Computed values

stannite Cu2HgGeS4 (I-42m) by r2SCAN meta-GGA → lattice constant a 5.507 Å, lattice constant c 10.49 Å, density 5.515 g/cm³, mean distance to the nearest neighbour 2.304 Å, shortest distance from Cu to its first shell of neighbours 2.299 Å, longest distance from Cu to its first shell of neighbours 2.299 Å; vs measured: a = 5.487, c = 10.542 Å (diffraction), density 5.5339 g/cm³ (low-temperature tetragonal, calculated from X-ray cell)
Hf3MnP4 (P3m1) by HSE06 hybrid DFT → density of states within about 0.2 eV of the Fermi level 0.242 states/eV per atom